Computed values

ordered Nb$_{0.5}$Ta$_{0.5}$Co$_2$ (F$\bar{4}$3m, No. 216)
functional: SevenNet-0 (machine-learned potential)
remark: without LO-TO splitting
highest phonon wavenumber at q = 0 (without LO–TO splitting): 304 cm⁻¹

tetragonal BaTiO3 (P4mm), +2% biaxial strain in the (001) plane
functional: DFT (PBEsol)
remark: without LO-TO splitting
highest phonon wavenumber at q = 0 (without LO–TO splitting): 490 cm⁻¹
experiment: unstrained BaTiO3 (P4mm): highest zone-centre phonon 519 cm⁻¹ (polycrystal, Raman)